DFT results

| formula | space group | case | theory | remark | result | observed |
|---|---|---|---|---|---|---|
| Cd2 I1 P1 | - | two-dimensional structure | PBE | - | formation energy -0.28 eV/atom | - |
| HfTa2C3 | I4/mmm | - | PBE | - | formation energy -0.78 eV/atom | - |
| N7 Nb2 Ta2 Ti3 | R3m | at 6 GPa | PBE | - | density of states within about 0.4 eV of the Fermi level 0.424 states/eV per atom | - |
| Al1 Ga4 In1 P6 | R3 | - | MACE-MPA-0 (machine-learned potential) | - | elastic constant C44 35.99 GPa; Poisson's ratio (Hill average) 0.285; Vickers hardness (empirical estimate) 6.094 GPa; longitudinal speed of sound in a polycrystal 5.919 km/s; transverse speed of sound in a polycrystal 3.243 km/s; elastic Debye temperature 384.9 K | - |
| Cu1 Ni2 O3 | C2/m | - | PBE | doubtful: it includes the strain energy of another functional's geometry | formation energy -0.68 eV/atom | - |
| Hf1 N3 W2 | P2/m | at 2.5 GPa | PBE | - | longest distance from Hf to its first shell of neighbours 2.253 Å; change in volume -0.776 % | - |
| CuPt-ordered GaAlAs₂ | R3m | +3% uniaxial strain along [1-100] | GW (G₀W₀@PBE) | - | calculated band gap 1.17 eV | - |
| Nb3WO8 | P2/m | -2% uniaxial strain along [010] | PET-MAD-S 1.6 (machine-learned potential) | - | volume 11.5 Å³/atom | - |
| Hf1 O8 Ta3 | R3̄ | at 4.5 GPa | PBE | - | volume 10.7 Å³/atom | - |
| S1 Se2 Zn3 | P3m1 | +1% uniaxial strain along [1-100] | LDA | - | volume 20.8 Å³/atom | - |
| Bi1 Zn1 | Pbca | -0.8% biaxial strain in the (001) plane | SevenNet-l3i5 (machine-learned potential) | - | energy relative to the unstrained cell 0.402 meV/atom; mean in-plane stress, positive in tension -0.292 GPa | - |
| Re2 Se3 Te1 | P3m1 | - | PBE+D3(BJ) | - | density of states within about 0.4 eV of the Fermi level 0.780 states/eV per atom; largest spin moment on one atom 0.066 μB | - |
| PdNb2S6 | - | sheet, +1.2% biaxial strain in its plane | PET-OMAD-S (machine-learned potential) | - | energy relative to the unstrained cell 2.976 meV/atom; mean in-plane stress, positive in tension 1.206 N/m | - |
| Ge4 Si4 Ti3 Zr1 | C2 | -0.5% uniaxial strain along [001] | r2SCAN | - | longest distance from Ti to its first shell of neighbours 3.327 Å; mean transverse strain 0.124 % | - |
| Nb1 P2 Ta1 | Imm2 | -1.2% biaxial strain in the (010) plane | SevenNet-0 (machine-learned potential) | - | volume 15.9 Å³/atom | - |
| HfZr4C2N3 | R-3m | - | PET-OMat-S (machine-learned potential) | - | bulk modulus 230 GPa | - |
| Co1 Fe1 Ni1 Pt1 | Pmmm | +2.4% biaxial strain in the (010) plane | PBEsol | - | density of states within about 0.2 eV of the Fermi level 0.744 states/eV per atom; mean Fermi velocity 3.580 10⁵ m/s; spin polarisation near the Fermi level -42.48 %; largest spin moment on one atom 2.867 μB; energy relative to the unstrained cell 10.86 meV/atom; mean in-plane stress, positive in tension 5.748 GPa | - |
| L12 TaRh₃ | - | - | vdW-DF-cx | - | elastic constant C44 211.2 GPa; Poisson's ratio (Hill average) 0.260; longitudinal speed of sound in a polycrystal 6.066 km/s; transverse speed of sound in a polycrystal 3.457 km/s; elastic Debye temperature 470.4 K | - |
| Br3 Sb1 | C2/m | - | r²SCAN+D4 | - | volume 34.2 Å³/atom | Br3 Sb1 (P212121): volume = 34.39 Å³/atom (diffraction) |
| half-Heusler NiMnSb | F4̄3m | +1.2% uniaxial strain along [001] | PBE | - | volume 17.3 Å³/atom | unstrained NiMnSb (F-43m): volume = 17.23 Å³/atom (diffraction) |
| Ge | R-3m | - | rev-vdW-DF2 | - | volume 23.5 Å³/atom | Ge (Fd-3m): volume = 22.64 Å³/atom (298 K, diffraction) |
| Ge3 Si5 | P4̄3m | -2% biaxial strain in the (110) plane | PBEsol | - | energy relative to the unstrained cell 10.37 meV/atom; mean in-plane stress, positive in tension -3.959 GPa | - |
| Ag1 F6 Mn1 Rb2 | Fm3̄m | -0.8% uniaxial strain along [111] | PBEsol | - | calculated band gap 0.00 eV | - |
| Mn2 Re1 Sn1 | Fm3̄m | - | PBE | doubtful | volume 13.9 Å³/atom | - |